vdW-DF2 predicts that CuTa2O6 (Imm2) has a calculated highest occupied to lowest unoccupied eigenvalue gap of 0.428 eV.

SevenNet-0 (machine-learned potential) gives Be2Y2SiO7 (P-421m) an atomic volume of 10.8 Å^3/atom. Experiment gives Be2Y2SiO7 (P-421m) a volume of 10.50 Å³/atom (diffraction).

optB88-vdW gives the InAl3As2Sb2 (11-20) surface (P3m1, trigonal) (8.5 Å thin film) a CBM depth below vacuum of 3.95 eV.

OFR2 gives the (010) surface of Sr5CaZn6 (Cmmm) (8.0 Å film) a work function of 2.75 eV.